Computed values

1. FeCo in Amm2: HSE06 hybrid DFT (remark: doubtful: it relaxed to a cell whose proportions differ from the given one's by over 8%) average volume per atom 12.4 Å3/atom [observed: FeCo (Pm-3m): volume 11.66 Å³/atom (diffraction)]
2. ordered Ga0.2Al0.8As0.2Sb0.8 in #160, (0001)-plane biaxial strain: +1.5%: r2SCAN meta-GGA (remark: doubtful: the gap is so narrow that the bands may be crossed or inverted) calculated smallest direct gap 0.104 eV
3. hexagonal Mn3Ge in P63/mmc, +1.2% biaxial strain in the (11-20) plane: r2SCAN meta-GGA unit-cell parameter a 5.496 Å, c 4.436 Å, D_calc 6.848 g/cm3, average nearest-neighbour interatomic distance 2.702 Å, shortest Ge–neighbor distance in the first coordination shell 2.709 Å, maximum first-shell Ge–neighbour separation r_max 2.754 Å [observed: unstrained Mn3Ge (hexagonal DO19, P63/mmc): a = 5.36, c = 4.32 Å]
4. RhGeO4 in #65, -1% [010] uniaxial strain: DFT (PBEsol) average volume per atom 9.8 Å3/atom